Computed values

When IrSbTe in P213 (+2% biaxial strain in the (111) plane, other dimensions held) is calculated with TM, the calculated energy gap is 0.70 eV.
We ran r2SCAN on YInPo2 in #166 and found that its cell volume per atom is 36.2 Å³/atom.
When barium titanium selenide (BaTiSe3) in #156 is calculated with PBEsol, the cell volume per atom is 26.1 Å³/atom.
When ZnCo3Y4 in #25 is calculated with PBEsol, the net magnetization is 0.15 μB/atom.
When rhombohedral graphite (carbon) in #166 is calculated with GFN1-xTB (tight binding), the cell volume per atom is 8.6 Å³/atom. When it is measured, the volume is 8.74 Å³/atom (diffraction).
We ran r2SCANh on barium zinc oxide (BaZnO2) in #152 (+2% axial strain along [0001] at fixed cross-section) and found that its calculated energy gap is 3.58 eV.
When Co3PtCu4 in P2/m (+0.8% biaxial strain in the (001) plane) is calculated with r2SCAN, the cell volume per atom is 12.0 Å³/atom.
We ran HSE06+D3 on SrSb4O6Br2 in I4/mmm (+1.5% biaxial strain in the (001) plane) and found that its calculated direct band gap is 1.459 eV, its total energy per atom referenced to zero strain is 4.757 meV/atom and its average of the two in-plane principal stresses (tension taken as positive) is 2.846 GPa.
We ran PBEsol on Nb4Ga2BC in P-3m1 and found that its mean density of states in a window of roughly ±0.4 eV centred on EF is 0.349 states/eV per atom and its energy relative to the ordered P-31m structure is 13.57 meV/atom.
When CH3Br in P21/c (on the lattice of CH3Cl) is calculated with PBEsol+D3(BJ), the electron effective mass is 1.85 m_0.
When SnV4CGe4 in I-4m2 (on the lattice of SnSi4CGe4) is calculated with BEEF-vdW, the net magnetization is 0.34 μB/atom.
When La2PdGa3 in Fmmm is calculated with PBEsol, the mean density of states in a window of roughly ±0.4 eV centred on EF is 0.737 states/eV per atom.
When CuLa3 in #62 is calculated with r2SCAN, the cell volume per atom is 31.5 Å³/atom.
We ran r2SCAN+D3(BJ) on oxygen (O) in #136 and found that its lattice parameter along the a axis is 4.561 Å, its ρ_calc is 1.481 g/cc and its average nearest-neighbor distance is 1.206 Å. Experimentally, O2 (solid) has a density of 1.4 g/cm³.
We ran CHGNet 0.3.0 (machine-learned potential) on D019 GaFe3 in #194 ((0001)-plane biaxial strain: +3%) and found that its cell volume per atom is 12.5 Å³/atom. In the lab, unstrained GaFe3 (Pm-3m) shows a volume of 12.45 Å³/atom (diffraction).
When carbon dioxide (CO2) in #205 (at 2 GPa) is calculated with r2SCAN+D4, the calculated direct band gap is 7.657 eV.